Simulation summary

| Crystal | Symmetry | System | Method | Remark | Result | expt. |
|---|---|---|---|---|---|---|
| (110)-oriented ZrHfN₂ surface | P4/mmm, No. 123 | slab thickness = 6.8 Å | r²SCAN | - | work function φ 2.1 eV | - |
| Sn4Se3S5 | Cm | sheet, 1 layer | LDA | - | calculated band-gap energy 0.9 eV | bulk SnS1.25Se0.75 (alloy, P-3m1): optical gap = 1.71 eV (300 K, piezoreflectance) |
| GaAlO3 | R-3 | (0001) surface, 4.5 Å film | HSE06@PBE | - | ionization potential (IP) 7.2 eV | - |
| rock-salt YBi | Fm-3m | (001) surface, 12.7 Å film | GGA-PBE | - | average nearest-neighbor distance 3.123 Å; distance between the top and bottom atomic planes of the slab 9.838 Å; minimum interatomic distance 3.070 Å | - |
| La₂Mn₃Ir₃Ge₄ | P2/m, No. 10 | In_Ge, In doping level: 25% | WC | - | average DOS within approximately ±0.4 eV of the Fermi level 0.670 states/eV per atom; spin polarisation near the Fermi level -39.12 %; cell spin magnetic moment 7.683 μ_B; highest spin magnetic moment among all atomic sites 2.765 μ_B | - |
| Sn2GeS2Se4 | - | neutral Ge-on-Sn antisite (next to 3 S and 3 Se) in a sheet, 27-atom cell | GGA-PBEsol | doubtful | ionization potential (IP) 5.8 eV | - |
| Ag (elemental silver) | - | - | PET-OMAD-S (machine-learned potential) | - | incompressibility 112 GPa | bulk modulus = 100.7 GPa (300 K) |
| (112̄0)-oriented CdZnSSe surface | P3m1, No. 156 | slab thickness = 6.2 Å | HSE06@PBE | - | ionization potential (IP) 6.7 eV | - |
| Ga2AlPAs2 | Imm2 | neutral Al-on-Ga antisite, 30-atom cell, from the pure elements | PBEsol+D3 | doubtful: it includes the strain energy of another functional's geometry | ΔEf -0.3 eV | - |
| CoNiAl₂O₆ | R3, No. 146 | - | PET-OMat-S (machine-learned potential) | - | atomic volume 9 Å3/atom | - |
| ScTaO₄ (scandium orthotantalate) | Cmc2₁, No. 36 | - | GGA-PBEsol | doubtful | conduction-band effective mass 2.02 m₀ | - |
| 2H-SnS2 | P-3m1 | - | PBE0@PBE | - | calculated band-gap energy 2.8 eV | band gap = 2.28 eV (single crystal, XPS and inverse photoemission) |
| MgB₂ (magnesium diboride) | Cmmm, No. 65 | - | GGA-PBE | - | average DOS within approximately ±0.4 eV of the Fermi level 0.227 states/eV per atom; direction-averaged Drude plasma frequency 7.010 eV; direction-averaged ρλ 9.176 10⁻¹⁶ Ω m² | MgB2 (P6/mmm): plasma energy = 6.3 eV (in the basal plane, 295 K, ellipsometry and reflectivity) |
| InGaN₂ | Cm, No. 8 | Ge_Ga (site 2 of 3), on 1 of 9 sublattice sites | PBEsol+D3(BJ) | doubtful: it includes the strain energy of another functional's geometry | substitutional energy 1.3 eV | - |
| (0001)-oriented layered hexagonal aluminium nitride surface | - | slab thickness = 12.6 Å | LDA | - | EA 2.3 eV | AlN (phase not stated): electron affinity = 1.9 eV (clean surface, approximate) |
| (101̄0)-oriented hexagonal dipalladium silicide surface | - | slab thickness = 5.6 Å | GGA-PBEsol | - | work function φ 4.8 eV | Pd2Si (P-62m): work function = 5.1 eV (approximate mid-value of reported values) |
| (001)-oriented monoclinic silver(I) carbonate surface | - | slab thickness = 14.8 Å | r²SCAN | - | γ_surf 0.5 J/m² | - |
| (112̄0)-oriented In₂AlSb₃ surface | P3m1, No. 156 | slab thickness = 4.5 Å | LDA | - | calculated band-gap energy 1.2 eV | - |
| (001)-oriented NiCr₂Te₄ surface | C2/m, No. 12 | slab thickness = 11.9 Å | WC | - | magnetization M 0.9 Bohr magnetons per atom | - |
| Janus SnSSe | - | 2D form, 5-layer-thick film | PET-OMat-S+D3(BJ) (machine-learned potential) | - | cleavage energy Ecl 0.4 J/m² | - |
| CdI2-type magnesium diiodide | - | 2D form, 2-layer-thick film | PBE+D3(BJ) | - | ionization potential (IP) 6.3 eV | - |
| TaNb₂V₃N₆ | Amm2, No. 38 | - | PET-OMAD-S (machine-learned potential) | - | polycrystalline shear wave velocity 4.532 km s⁻¹; Debye temperature ΘD from the average sound velocity 709.1 K | - |
| Hf₂ZrSe₃Te₃ | Cm, No. 8 | - | GGA-PBEsol | - | average DOS within approximately ±0.2 eV of the Fermi level 0.225 states/eV per atom | - |
| InBi (indium monobismuthide) | - | (100) slab, ~10 Å thick, outermost Bi replaced by As | GGA-PBE | - | average nearest-neighbor distance 2.849 Å; distance between the outermost atomic planes 7.034 Å; substituent–host NN distance in the slab 2.750 Å | - |
| (112̄0)-oriented alpha-titanium surface | P6₃/mmc, No. 194 | slab thickness = 5.9 Å | GGA-PBE | - | work function φ 3.2 eV | Ti (P63/mmc): work function = 4.33 eV (clean surface in vacuum) |
| Cu | Fm-3m | neutral Cu interstitial, 27-atom cell | GGA-PBE | - | largest displacement magnitude among host-lattice atoms 0.344 Å | - |
| Zr₂AlN MAX phase | - | - | r²SCAN | - | average DOS within approximately ±0.4 eV of the Fermi level 0.363 states/eV per atom | - |
| CsICl₂ (caesium dichloroiodide) | R3̄m, No. 166 | Te_I, on 1 of 8 sublattice sites | GGA-PBEsol | - | calculated widest DOS gap near the Fermi level EF 1.277 eV; calculated HOMO-LUMO gap 0.000 eV | - |
| (0001)-oriented β-germanium(IV) nitride surface | - | slab thickness = 4.7 Å | GGA-PBE | - | average nearest-neighbor distance 1.802 Å; distance between the top and bottom atomic planes of the slab 3.825 Å; minimum interatomic distance 1.744 Å | - |
| (100)-oriented CdZnTe₂ surface | Pmn2₁, No. 31 | slab thickness = 9.0 Å | PET-MAD-S 1.6+D3(BJ) (machine-learned potential) | - | γ_surf 0.4 J/m² | - |
| Hf₃SeS₅ | - | 2D form | PET-MAD-S 1.6 (machine-learned potential) | doubtful: the cell and its end members may not have kept one structure | E_mix (reference: HfSe₂ and HfS₂ sheets of the same type) 1.633 meV atom⁻¹ | - |
| TiVO₄ | I4̄m2, No. 119 | - | MACE-MPA-0 (machine-learned potential) | doubtful: the cell is unstable against strain in DFT | elastic tensor component C11 193.2 GPa; elastic tensor component C12 223.6 GPa; elastic tensor component C13 133.6 GPa; elastic tensor component C33 183.8 GPa; elastic tensor component C44 9.70 GPa | - |